Simulation summary

Mn₂MoSe₄ (#1)
functional: HSE06
calculated Eg^dir: 0.26 eV

RbLiCdO₂ (#12)
functional: HSE06
calculated Eg^dir: 2.69 eV
bandgap calculated with spin–orbit coupling (SOC): 2.64 eV

LiHg₂Cl₅ (#1)
functional: r²SCAN+rVV10
calculated Eg^dir: 3.11 eV
bandgap calculated with spin–orbit coupling (SOC): 2.80 eV

cysteine (#19)
functional: HSE06
calculated Eg^dir: 6.20 eV
bandgap calculated with spin–orbit coupling (SOC): 6.16 eV
expt.: optical gap 4.68 eV (powder, UV transmission in KBr pellet)

bismuth tungstate (#41)
functional: GW (G₀W₀@r²SCAN)
calculated Eg^dir: 3.67 eV
renormalisation factor Z at the valence-band maximum: 0.76
Z factor at the conduction band edge: 0.79
bandgap calculated with spin–orbit coupling (SOC): 3.62 eV
calculated SOC-corrected minimum direct gap: 3.62 eV

AuV2O6 (Ibam)
functional: HSE06
calculated Eg^dir: 1.72 eV
bandgap calculated with spin–orbit coupling (SOC): 1.50 eV

C₉H₈ClNO₃ (#2)
functional: HSE06
calculated Eg^dir: 4.25 eV
bandgap calculated with spin–orbit coupling (SOC): 4.11 eV

Na₈Si₇O₁₈ (#166)
functional: HSE06
calculated Eg^dir: 6.65 eV
bandgap calculated with spin–orbit coupling (SOC): 6.50 eV